DFT results

Mg3Cd5Hg2S2Se8 (Pm) by DFT-PBEsol -> ρ 5.323 g/cm3, avg. NN distance rNN 2.568 angstrom, cell parameter a 7.338 angstrom, unit cell dimension b 4.259 angstrom, c lattice constant 17.45 angstrom, lattice parameter β (conventional cell) 97.83 deg
ScGe2SbTe5 (P3m1), Cl replacing Te (Cl_Te) (next to 6 Ge), doped with 5% chlorine by DFT (LDA) (remark: doubtful) -> total magnetization of the cell 0.001 Bohr magnetons, largest local spin magnetic moment μ_spin 0.000 Bohr magnetons
zinc indium oxide Zn3In2O6 (R3m), neutral O monovacancy (V_O) (site 6 of 6), supercell of 33 atoms by DFT-PBEsol -> mean outward relaxation of the nearest neighbours around the defect -0.071 angstrom, displacement d_max of the most displaced host atom 0.286 angstrom
dhcp Co by DFT-PBEsol -> magnetic moment per atom 1.58 μB per atom; vs measured: Co (α): saturation moment per atom = 1.71 μB
indium gallium arsenide InGa2As3 (P1) by DFT-PBE -> calculated E_gap (HOMO-LUMO) 0.163 eV
zinc-blende SiGe (F-43m), (110) surface, 6.0 Å film, hydrogen-capped by DFT-PBE -> calculated Eg 1.55 eV; vs measured: Si0.5Ge0.5 (alloy, amorphous): optical gap = 1.45 eV (film, hydrogenated a-Si,Ge:H, about 50 at.% Ge, glow discharge, Tauc plot)
magnesium cadmium sulfide MgCdS2 (P3m1), (11-20) face, film thickness 10.2 Å by DFT-PBEsol -> surface energy γ 0.50 J/m2
lithium silver chloride Li3AgCl4 (R-3m) by PET-OMat-S (machine-learned potential) -> mean atomic volume 18.4 Å³ per atom
ZnSiCS (R3m) by DFT-PBEsol -> elastic modulus C13 64.45 GPa, elastic modulus C33 313.9 GPa, elastic modulus C44 65.79 GPa
tungsten molybdenum sulfide W2MoS6 (Cm) by PBE+D3(BJ) -> cell parameter a 15.09 angstrom, unit cell dimension b 3.155 angstrom, c lattice constant 7.034 angstrom, ρ 6.998 g/cm3, avg. NN distance rNN 2.403 angstrom, lattice parameter β (conventional cell) 111.7 deg
Mo2S3Se (C2/m) by rev-vdW-DF2 -> mean atomic volume 18.6 Å³ per atom
Fe2PtNi9 intermetallic (P4/mmm) by DFT-PBEsol -> DOS near EF (about ±0.4 eV) 1.073 states/eV per atom, near-EF spin polarization -50.63 %, largest local spin magnetic moment μ_spin 2.805 Bohr magnetons
(0001)-oriented rhombohedral LaOF surface, film thickness 20.1 Å by HSE06@PBE -> IP 6.72 eV
BiSbSe3 (R3m), 2D form, 1-layer-thick film by PET-OMat-S+D3(BJ) (machine-learned potential) -> ΔEf -0.27 eV/atom
vacancy-ordered double perovskite Cs2WCl6 (Fm-3m), (111) surface, 18.3 Å film by DFT-PBE -> calculated Eg 0.00 eV
3C-SiC (F-43m), neutral C monovacancy (V_C), supercell of 54 atoms by DFT (LDA) -> total magnetization of the cell 0.004 Bohr magnetons, largest local spin magnetic moment μ_spin 0.000 Bohr magnetons
Zr2AlN MAX phase, O replacing N (O_N), doped with 25% oxygen by DFT-PBE -> DOS near EF (about ±0.4 eV) 0.426 states/eV per atom
2H-GaS, 2D form, 3L by optB86b-vdW -> IP 5.98 eV; vs measured: GaS (P63/mmc): ionisation energy = 6.5 eV (ultraviolet photoemission in ultrahigh vacuum)
V2AlC MAX phase (P63/mmc), (10-10) surface, 10.1 Å film by MACE-MPA-0 (machine-learned potential) -> surface energy γ 3.00 J/m2
barium hafnium zirconium oxide Ba2HfZrO6 (P4/mmm) by DFT-r2SCAN -> calculated Eg 3.85 eV
indium selenide InSe (Pnnm), (010) face, film thickness 5.6 Å by SCAN (remark: doubtful: it includes the strain energy of another functional's geometry) -> surface energy γ 0.66 J/m2
ZrSnSSe3 (Cm), 2D form, 2L by PET-MAD-S 1.6+D3(BJ) (machine-learned potential) -> cleaving energy 0.33 J/m2
Sb2Se2Te (R3m), 2D form, 2L by PBE0@PBE (remark: doubtful) -> E_vac − E_CBM 4.81 eV
(010)-oriented Ge5STe4 surface (Cm), film thickness 4.2 Å by HSE06@PBE -> E_vac − E_CBM 3.76 eV
L10 NiCu by DFT-PBE (remark: doubtful) -> DOS near EF (about ±0.2 eV) 1.121 states/eV per atom
copper aluminum gallium sulfide Cu2AlGaS4 (I-4), neutral Cu-on-Al antisite defect (Cu_Al), supercell of 32 atoms by PBE+D3(BJ) (remark: doubtful: the moment doesn't fit the electron count, so bands are partly filled on this k-mesh) -> total magnetization of the cell 0.591 Bohr magnetons, largest local spin magnetic moment μ_spin 0.058 Bohr magnetons
PdTaNbS6 (Cm), sheet, 2 layers by DFT-PBE -> WF 5.61 eV
VCoCu intermetallic (Imm2), (010) face, film thickness 10.5 Å by DFT-PBEsol -> surface energy γ 3.10 J/m2
indium arsenide InAs, (110)-oriented film, around 13 angstroms thick, outermost arsenic swapped out for phosphorus by DFT (LDA) -> IP 5.15 eV
ScCu3In2O6 (C2/m) by DFT-PBE (remark: doubtful) -> harmonic average of the effective mass of holes over crystal directions 3.176 m_e
Rh5PtB6 (R32) by RPBE -> DOS near EF (about ±0.4 eV) 0.233 states/eV per atom
barium titanium oxide BaTiO3 (Cmm2), (110) biaxial strain, ε∥ = +2.4% by DFT-PBE -> cell parameter a 5.574 angstrom, unit cell dimension b 5.771 angstrom, c lattice constant 4.304 angstrom